DFT results

Ti3Hf [P63/mmc]
functional: PET-OMAD-S (machine-learned potential)
volume: 18.0 Å³/atom

manganese iron cobalt germanide MnFeCo2Ge2 [Pmc21, no. 26], 1 + 1 superlattice
functional: MACE-MPA-0 (machine-learned potential)
volume: 12.8 Å³/atom

iridium germanide IrGe [Pnma, no. 62]
functional: MACE-MPA-0 (machine-learned potential)
volume: 15.9 Å³/atom
experiment: volume 15.37 Å³/atom (diffraction)

La2Y2Mg2AlGa [Pma2], 2 + 2 superlattice
functional: PET-OMat-S (machine-learned potential)
volume: 27.1 Å³/atom